Q: What does PET-OMat-S (machine-learned potential) give for tetragonal CdLiBi in P4/nmm (same cell size and shape as MgLiBi)?
A: The wavenumber of the lowest-lying optical phonon at the Brillouin zone centre (negative if imaginary) is 15.73 1/cm.

Task: estimate the r2SCAN result for trigonal KCdLuH<sub>6</sub> in P3m1 (remark: doubtful).
Answer: CBM effective mass 0.42 m0

Task: estimate the r2SCAN result for awaruite (Ni<sub>3</sub>Fe) (at 5 gigapascals).
Answer: theoretical VBM–CBM gap 0.0 eV

Task: estimate the PBEsol result for GeZrO4 in R-3m.
Answer: θ<sub>D</sub> from the mean sound velocity 495.5 K

Task: estimate the PBEsol result for tetragonal Ru<sub>2</sub>HgSi in P4/mmm (-2.4% [110] uniaxial strain).
Answer: volume per atom 14 Å³ per atom

Q: What does SevenNet-0 (machine-learned potential) give for hexagonal Ba<sub>2</sub>Ag<sub>2</sub>PAs in P-6m2 (remark: without LO-TO splitting)?
A: The top zone-centre optical mode is 166 1/cm.

Q: What does revPBE give for tetragonal AgPbAs in P4<sub>2</sub>/mmc (at 6 gigapascals)?
A: The density of states within about 0.2 eV of the Fermi energy is 0.255 states/eV per atom.

Task: estimate the LAK result for monoclinic Au<sub>2</sub>CuInSn<sub>4</sub> in P2/m.
Answer: density of states within about 0.2 eV of the Fermi energy 0.385 states/eV per atom

Task: estimate the LDA+SOC result for AuAgGa2 in Fm-3m.
Answer: density of states within about 0.2 eV of the Fermi energy 0.363 states/eV per atom and mean carrier speed at the Fermi energy 11.01 10⁵ m/s

Task: estimate the SevenNet-0 (machine-learned potential) result for LiF in Fm-3m.
Answer: volume per atom 9 Å³ per atom
When it is measured, the volume is 8.17 Å³/atom (diffraction).

Q: What does SevenNet-0 (machine-learned potential) give for trigonal HgZnS<sub>2</sub> in P3m1 (remark: without LO-TO splitting)?
A: The top zone-centre optical mode is 290 1/cm.

Q: What does GW (G0W0 from PBE) give for zinc-blende aluminum phosphide (+3% (111) biaxial strain)?
A: The theoretical VBM–CBM gap is 2.1 eV.
Measurements on unstrained AlP (zincblende, F-43m) find a band gap of 2.49 eV (0 K, indirect).

Task: estimate the PBE result for monoclinic Zr<sub>2</sub>N<sub>2</sub>O in C2/m (remark: doubtful: it includes the strain energy of another functional's geometry).
Answer: total-energy difference E − E_Pm -57.12 meV atom⁻¹

Task: estimate the PBE result for orthorhombic Tm<sub>3</sub>FeCo<sub>2</sub>Si<sub>6</sub> in Immm.
Answer: lattice constant a 5.245 Å, lattice constant b 7.923 Å and unit-cell edge length c 17.75 Å

Q: What does mBJ give for ScNbO4 in P-4m2 (on the lattice of YNbO4) (remark: doubtful)?
A: The CBM effective mass is 0.87 m0.

Q: What does PBEsol give for cubic SrSnO3 in Pm-3m (+2% uniaxial strain along [111])?
A: The E<sub>strain</sub> is 3.443 meV atom⁻¹ and the applied uniaxial stress (σ > 0 for tension) is 4.094 GPa.

Task: estimate the r2SCAN result for Mo3WS8 in Imm2 (+1.5% uniaxial strain along [100], other dimensions held).
Answer: theoretical VBM–CBM gap 0.9 eV

Task: estimate the r2SCAN result for NaAg3Al in P6/mmm.
Answer: enthalpy of formation 0.0 eV/atom

Task: estimate the PBEsol result for orthorhombic HfZrO<sub>4</sub> (HZO) in Cmmm (+0.8% [001] uniaxial strain).
Answer: maximum distance from O to its first-shell neighbors 2.100 Å and average transverse strain -0.264 %

Q: What does SevenNet-l3i5 (machine-learned potential) give for monoclinic LaLuF<sub>6</sub> in P2/m?
A: The volume per atom is 16 Å³ per atom.

Task: estimate the PBEsol result for PX-phase lead titanate (+2.25% (001) biaxial strain).
Answer: E<sub>strain</sub> 3.100 meV atom⁻¹ and mean in-plane stress σ<sub>∥</sub> (positive = tensile) 1.772 GPa

Task: estimate the PBE result for tetragonal K<sub>2</sub>ZnSiSe<sub>4</sub> in I-4.
Answer: D<sub>calc</sub> 3.470 g/cc, average nearest-neighbour interatomic distance 2.588 Å, lattice constant a 7.318 Å, unit-cell edge length c 8.712 Å and average nearest-neighbor distance at the 4-coordinate Zn site 2.491 Å

Q: What does rev-vdW-DF2 give for tetragonal ScGeInTe<sub>4</sub> in I-4m2 (remark: doubtful: it includes the strain energy of another functional's geometry)?
A: The enthalpy of formation is -0.4 eV/atom.

Q: What does PBEsol give for orthorhombic Ga<sub>2</sub>AsCl in Pmn2<sub>1</sub> (+3.38% shear deformation between [001] and [010])?
A: The theoretical VBM–CBM gap is 0.0 eV.

Task: estimate the LDA result for tetragonal CoRhAl<sub>2</sub> in P4/mmm (at 12 gigapascals).
Answer: net spin moment 0.0 Bohr magnetons per atom

Q: What does PBE give for ScTaO4 in P-4m2 (at 3 GPa)?
A: The volume per atom is 11 Å³ per atom.

Task: estimate the PET-OMAD-S+D3(BJ) (machine-learned potential) result for rhombohedral Sb2Se3 in R-3m.
Answer: wavenumber of the lowest-lying optical phonon at the Brillouin zone centre (negative if imaginary) 55.43 1/cm

Q: What does r2SCAN+D3(BJ) give for trigonal W<sub>3</sub>NbS<sub>5</sub>Se<sub>3</sub> in P3m1?
A: The volume per atom is 19 Å³ per atom.

Q: What does GW (G0W0 from PBE) give for cubic SrTiO3 in Pm-3m (+1.6% biaxial strain in the (001) plane, other dimensions held)?
A: The theoretical VBM–CBM gap is 3.1 eV.
As measured, unstrained SrTiO3 (Pm-3m) has a band gap of 3.2 eV (powder, photoelectrochemical photocurrent spectrum).

Task: estimate the PW91 result for rhombohedral MgSnN<sub>2</sub> (magnesium tin nitride) in R3m.
Answer: G<sub>H</sub> 52.36 GPa, E<sub>Hill</sub> 135.0 GPa, C<sub>11</sub> 198.5 GPa, C<sub>12</sub> 68.33 GPa, C<sub>13</sub> 52.56 GPa and C<sub>33</sub> 214.8 GPa

Q: What does PBE0@PBE give for rhombohedral Ga<sub>2</sub>TeSe in R3m (+1.5% [1-100] uniaxial strain) (remark: doubtful: the step to a band edge, which was taken from another method's bands, may not hold here)?
A: The theoretical VBM–CBM gap is 0.9 eV.
Measurements on GaTe0.5Se0.5 (alloy, monoclinic, C2/m) find a band gap of 1.8 eV (nanostructure, photoluminescence).

Task: estimate the rev-vdW-DF2 result for monoclinic NbSnS<sub>4</sub> in C2/m.
Answer: density of states within about 0.2 eV of the Fermi energy 0.415 states/eV per atom